First-principles data

Na5LiS6 (space group Amm2, no. 38) by HSE06@PBE → computed E_g 1.74 eV
Al3GaN4 (space group Pm-3m, no. 221), pressurized to 4 GPa by DFT (PBEsol) → unit-cell parameter a 4.077 Å, ρ_calc 5.065 g cm⁻³, average nearest-neighbour interatomic distance 2.038 Å, shortest center-to-vertex distance in the Al coordination polyhedron 2.038 Å, first-shell Al bond distance (max.) 2.038 Å, ΔV/V -1.521 %
Pt4SiSn3 (space group Pm, no. 6) by DFT (r2SCAN) → mean bond length between the Sn site and its 8 nearest neighbours 2.880 Å
Cd2Zn3O5 (space group Immm, no. 71), pressurized to 4 GPa by DFT (PBE) → volume 11.8 Å3/atom
HgTi3 (space group Pm-3m) by DFT-LDA → C44 71.28 GPa, ν_VRH 0.324, polycrystalline longitudinal sound velocity 4.960 km s⁻¹, aggregate shear-wave velocity V_S 2.534 km s⁻¹, Debye temperature from elastic wave velocities 332.3 K
BiGaSe2Te (space group R3m, no. 160) by PET-OMAD-S+D3(BJ) (machine-learned potential) (remark: without LO-TO splitting) → ω_max(Γ) 180 cm^-1
HfTi2V2N5 (space group R3m, no. 160), -0.8% equibiaxial strain in (0001) by DFT (PBE) → unit-cell parameter a 3.000 Å, lattice parameter c 36.94 Å, ρ_calc 7.721 g cm⁻³, average nearest-neighbour interatomic distance 2.112 Å, shortest center-to-vertex distance in the V coordination polyhedron 2.079 Å, first-shell V bond distance (max.) 2.095 Å
AgSn3 (space group Cmmm, no. 65) by DFT (PBE) (remark: doubtful: it includes the strain energy of another functional's geometry) → E_form 0.16 eV per atom
HfS2, sheet, +0.75% biaxial strain in its plane by DFT (PBEsol) → electron effective mass m* 0.42 mₑ
Co2FeCd (space group Fm-3m, no. 225) by DFT (r2SCAN) (remark: doubtful: it includes the strain energy of another functional's geometry) → E_form 0.23 eV per atom
YRu2Si2 (space group I4/mmm, no. 139) by DFT (r2SCAN) (remark: without LO-TO splitting) → ω_max(Γ) 401 cm^-1
Pt2SbAs (space group P-6m2), +2% biaxial strain in the (0001) plane, other dimensions held by DFT (PBEsol) (remark: doubtful: the average over energy may be far from the value at the Fermi level itself, and can even change the other way) → DOS within ~0.2 eV of E_F 0.483 states/eV per atom
LaCl (space group R-3m, no. 166) by DFT (r2SCAN) → DOS within ~0.2 eV of E_F 1.616 states/eV per atom, avg. Fermi velocity v_F 0.973 10⁵ m/s
SiSn (space group R3m), -2% biaxial strain in the (0001) plane by GFN1-xTB (tight binding) → volume 26.8 Å3/atom
Bi2Sb2Se3STe2 (space group Cm) by PET-OMAD-S+D3(BJ) (machine-learned potential) → volume 26.8 Å3/atom
Nb2S5 (space group Pmmn, no. 59) by RPBE (remark: doubtful: it includes the strain energy of another functional's geometry) → E_form -0.57 eV per atom
Co2TiO5 (space group Cmcm, no. 63) by PBE+U → largest local spin magnetic moment μ_spin 0.000 μ_B
rock salt PbTe (space group Fm-3m, no. 225) by PET-OMat-S (machine-learned potential) → volume 35.5 Å3/atom [measured: volume = 33.61 Å³/atom (298 K, diffraction)]
Al4P3As (space group I-42m, no. 121), -1% equibiaxial strain in (001) by DFT-LDA → hole effective mass (harmonic mean over directions) 0.323 mₑ, strain energy per atom 1.687 meV/atom, average in-plane normal stress (+ tensile, − compressive) -1.329 GPa
SrAu2 (space group P6/mmm, no. 191), -1.5% equibiaxial strain in (0001) by PW91 → DOS within ~0.2 eV of E_F 0.331 states/eV per atom, avg. Fermi velocity v_F 7.966 10⁵ m/s, strain energy per atom 5.662 meV/atom, average in-plane normal stress (+ tensile, − compressive) -2.188 GPa
rutile-type ZrO2 (space group P42/mnm, no. 136) by DFT (PBE) → ρ_calc 5.212 g cm⁻³, average nearest-neighbour interatomic distance 2.117 Å, unit-cell parameter a 4.903 Å, lattice parameter c 3.266 Å, mean bond length between the Zr site and its 6 nearest neighbours 2.118 Å [measured: ZrO2 (phase not stated): density = 6.1 g/cm³ (ceramic, approximate value)]
LaNbO4 (space group Cmmm, no. 65), with the lattice vectors of YNbO4 by DFT (PBE) → computed smallest valence-to-conduction band gap at the same k-point 2.313 eV [measured: unstrained LaNbO4 (monoclinic fergusonite, C2/c): band gap = 4.35 eV (powder, UV-vis diffuse reflectance)]
cubic perovskite CsPbBr3, +5.4% shear deformation between [001] and [110] by GLLB-SC → computed smallest valence-to-conduction band gap at the same k-point 2.647 eV
MoWS4, freestanding sheet, ΔL/L_0 = +4.5% along the in-plane direction orthogonal to a shortest lattice vector, other dimensions clamped by DFT (PBE) → valence band maximum below the vacuum level 5.71 eV